Computed values

- tin dioxide (SnO2) (Pbcn), fixed TiO2 cell: PBEsol average nearest-neighbour interatomic distance 1.942 Å, average of the 6 shortest interatomic distances from the Sn site 1.990 Å
- YScTa2O8 (P2), -0.8% uniaxial strain along [010]: PBEsol lattice parameter a 4.977 Å, b-axis length 5.606 Å, lattice constant c 5.179 Å, ρ_calc 7.184 g/cm^3, average nearest-neighbour interatomic distance 1.965 Å, shortest Y–neighbor distance in the first coordination shell 2.185 Å
- PbGeS2Se2, 2D sheet, biaxially strained in plane by +0.8%: LDA work function 6.18 eV
- RbCu3S2 (C2/m): PBEsol atomic volume 18.0 Å³/atom
- LiGaSe2 (R3m), +1.2% shear strain between [1-100] and [0001]: PBE (remark: without LO-TO splitting) top zone-centre optical mode 405 cm^-1
- rock-salt hafnium nitride: CHGNet 0.3.0 (machine-learned potential) bulk modulus K 248 GPa; vs experimental value: bulk modulus 260 GPa
- In6AlGaTe8 (Amm2): HSE06@PBE calculated band gap 0.60 eV
- KLaHf2O6 (Amm2), at 8 GPa, started as Cm: PBEsol enthalpy relative to the Amm2 phase 0.000 meV atom⁻¹
- Cd3ZnSe4 (R-3m): AM05 density of states within about 0.2 eV of the Fermi energy 0.327 states/eV per atom
- Al2ScInN4 (P2/m): LDA formation enthalpy -1.32 eV atom⁻¹
- 2H-silicon carbide, -0.75% biaxial strain parallel to (10-10): CHGNet 0.3.0 (machine-learned potential) E(ε) − E(0) 0.924 meV atom⁻¹, mean in-plane normal stress in the tension-positive convention -1.793 GPa
- Re3C (Cmcm), fixed Re3B cell: PBEsol density of states within about 0.2 eV of the Fermi energy 0.445 states/eV per atom
- HfRu2IrO8 (P2/m): PBEsol formation enthalpy -1.65 eV atom⁻¹
- MgCd2STe2 (Imm2), +3% biaxial strain in the (100) plane: PBE E(ε) − E(0) 10.56 meV atom⁻¹, mean in-plane normal stress in the tension-positive convention 1.864 GPa
- Cs2CdF2Cl2 (P4/mmm): r2SCAN+D3(BJ) ρ_calc 4.091 g/cm^3, average nearest-neighbour interatomic distance 2.631 Å, lattice parameter a 4.733 Å, lattice constant c 8.828 Å, average of the 8 shortest interatomic distances from the Cs site 3.254 Å
- Pb2TiRuO6 (I4/m): PBE+rVV10L calculated band gap 0.00 eV